| compound | space group | method | result | lab value |
|---|---|---|---|---|
| tetragonal Ca2Pd3AgGa4 | No. 115 | r2SCAN | lattice constant a 4.190 Å; lattice constant c 10.91 Å; density 6.816 g/cm³; mean distance to the nearest neighbour 2.663 Å | - |
| orthorhombic Li3Y3Pd2PtSi3 | No. 44 | PBEsol | calculated smallest direct gap 0.863 eV | - |
| trigonal Ac2SeTeF2 | No. 164 | r2SCAN | formation energy -3.30 eV per atom | - |
| monoclinic ordered MnSi0.5Ge0.5 | No. 4 | r2SCAN | magnetic moment 1.07 μB per atom | MnSi0.5Ge0.5 (alloy, B20 cubic chiral, P213): saturation moment per atom = 0.5 μB (high-field magnetization) |